Simulation summary

We ran PET-OMat-S (machine-learned potential) on Li<sub>12</sub>ReMoN<sub>8</sub> in P-4m2 and found that its polycrystalline shear modulus in the Voigt-Reuss-Hill approximation is 68.39 GPa, its Young's modulus (Voigt–Reuss–Hill average) is 158.8 GPa, its single-crystal elastic constant C11 is 179.1 GPa, its single-crystal elastic constant C12 is 46.95 GPa, its single-crystal elastic constant C13 is 27.11 GPa and its single-crystal elastic constant C33 is 149.1 GPa.
When Al<sub>2</sub>PAs in Ima2 is calculated with GFN1-xTB (tight binding), the polycrystalline shear modulus in the Voigt-Reuss-Hill approximation is 33.42 GPa, the Young's modulus (Voigt–Reuss–Hill average) is 86.35 GPa, the highest zone-center phonon frequency of the computed cell is 388.8 cm-1 and the configurational energy (R3m ordering taken as zero) is -1.144 meV atom⁻¹.
We ran PET-OMat-S (machine-learned potential) on Cd2STe in P-4m2 and found that its polycrystalline shear modulus in the Voigt-Reuss-Hill approximation is 14.95 GPa, its Young's modulus (Voigt–Reuss–Hill average) is 40.18 GPa, its single-crystal elastic constant C11 is 69.34 GPa, its single-crystal elastic constant C12 is 23.93 GPa, its single-crystal elastic constant C13 is 36.12 GPa and its single-crystal elastic constant C33 is 54.57 GPa.
When YLuO<sub>3</sub> in P-3m1 is calculated with SevenNet-0 (machine-learned potential), the polycrystalline shear modulus in the Voigt-Reuss-Hill approximation is 40.17 GPa, the Young's modulus (Voigt–Reuss–Hill average) is 110.9 GPa, the single-crystal elastic constant C11 is 248.3 GPa, the single-crystal elastic constant C12 is 148.8 GPa, the single-crystal elastic constant C13 is 108.2 GPa and the single-crystal elastic constant C33 is 187.0 GPa.
When B1 MgO is calculated with GGA-PBEsol, the polycrystalline shear modulus in the Voigt-Reuss-Hill approximation is 127.5 GPa, the Young's modulus (Voigt–Reuss–Hill average) is 302.8 GPa, the ν (Hill average) is 0.187, the longitudinal sound speed in the polycrystalline material is 9.607 km s⁻¹, the polycrystalline shear wave velocity is 5.962 km s⁻¹ and the θ<sub>D</sub>^el is 929.7 K. When it is measured, the shear modulus is 131 GPa, the Young's modulus is 320 GPa (cubic), the Poisson's ratio is 0.184 (rock salt, 293 K, Hill average of single-crystal constants, resonance), the longitudinal speed of sound is 9.32 km/s (293 K), the transverse speed of sound is 6.05 km/s (periclase, 298 K, isotropic aggregate (VRH)) and the Debye temperature is 950 K (calorimetric, from low-temperature heat capacity).
When SiGe in F-43m (cell parameters taken from SiSn) is calculated with GFN1-xTB (tight binding), the polycrystalline shear modulus in the Voigt-Reuss-Hill approximation is 26.43 GPa, the Young's modulus (Voigt–Reuss–Hill average) is 69.22 GPa, the single-crystal elastic constant C11 is 95.58 GPa, the single-crystal elastic constant C12 is 43.08 GPa, the single-crystal elastic constant C44 is 26.55 GPa and the ν (Hill average) is 0.310.
We ran PET-OMat-S (machine-learned potential) on AuInSn<sub>3</sub> in Cc and found that its polycrystalline shear modulus in the Voigt-Reuss-Hill approximation is 11.23 GPa, its Young's modulus (Voigt–Reuss–Hill average) is 31.33 GPa, its ν (Hill average) is 0.395, its longitudinal sound speed in the polycrystalline material is 2.760 km s⁻¹, its polycrystalline shear wave velocity is 1.151 km s⁻¹ and its θ<sub>D</sub>^el is 130.6 K.
We ran GGA-PBE on In<sub>3</sub>BN<sub>4</sub> in Cmc2<sub>1</sub> and found that its polycrystalline shear modulus in the Voigt-Reuss-Hill approximation is 64.83 GPa, its Young's modulus (Voigt–Reuss–Hill average) is 169.2 GPa, its ν (Hill average) is 0.305, its longitudinal sound speed in the polycrystalline material is 5.865 km s⁻¹ and its polycrystalline shear wave velocity is 3.107 km s⁻¹.
We ran SevenNet-l3i5 (machine-learned potential) on Ga<sub>4</sub>P<sub>2</sub>AsSb in Pmm2 and found that its polycrystalline shear modulus in the Voigt-Reuss-Hill approximation is 30.74 GPa, its Young's modulus (Voigt–Reuss–Hill average) is 78.96 GPa, its ν (Hill average) is 0.284, its calculated Vickers hardness (empirical relation) is 4.641 GPa, its longitudinal sound speed in the polycrystalline material is 4.638 km s⁻¹ and its polycrystalline shear wave velocity is 2.546 km s⁻¹.
We ran MACE-MPA-0 (machine-learned potential) on GaIn<sub>2</sub>Sb<sub>2</sub>As in P3m1 and found that its polycrystalline shear modulus in the Voigt-Reuss-Hill approximation is 19.28 GPa, its Young's modulus (Voigt–Reuss–Hill average) is 50.45 GPa, its single-crystal elastic constant C11 is 76.19 GPa, its single-crystal elastic constant C12 is 32.21 GPa, its single-crystal elastic constant C13 is 24.74 GPa and its single-crystal elastic constant C33 is 79.11 GPa.
When Pt<sub>4</sub>SiPb<sub>3</sub> in Pm is calculated with PET-MAD-S 1.6 (machine-learned potential) (remark: doubtful: it relaxed to a cell whose proportions differ from the given one's by over 8%), the polycrystalline shear modulus in the Voigt-Reuss-Hill approximation is 23.29 GPa, the Young's modulus (Voigt–Reuss–Hill average) is 63.27 GPa, the ν (Hill average) is 0.358, the longitudinal sound speed in the polycrystalline material is 2.717 km s⁻¹, the polycrystalline shear wave velocity is 1.276 km s⁻¹ and the θ<sub>D</sub>^el is 155.6 K.
We ran GGA-PBEsol on Ga<sub>4</sub>Sb<sub>3</sub>P in P-43m (cell parameters taken from In<sub>4</sub>Sb<sub>3</sub>P) and found that its polycrystalline shear modulus in the Voigt-Reuss-Hill approximation is 24.57 GPa, its Young's modulus (Voigt–Reuss–Hill average) is 50.68 GPa, its single-crystal elastic constant C11 is 45.59 GPa, its single-crystal elastic constant C12 is 4.23 GPa, its single-crystal elastic constant C44 is 27.57 GPa and its ν (Hill average) is 0.031.